Calculated properties

Q: What does r2SCAN+rVV10 give for triclinic C8H8N2S (P-1)?
A: The volume is 9.8 Å³ per atom.
Measurements on it find a volume of 10.66 Å³/atom (298 K, diffraction).

Task: estimate the r2SCAN+rVV10 result for orthorhombic Sr2MgBiSb (Cmc21).
Answer: electron density of states mass 0.42 m_e, effective density of conduction states at 300 K 6.9e+18 per cm³, distance to the next conduction band 0.83 eV, hole mass 0.65 m_e, hole density of states mass 1.3 m_e and effective density of valence states at 300 K 3.6e+19 per cm³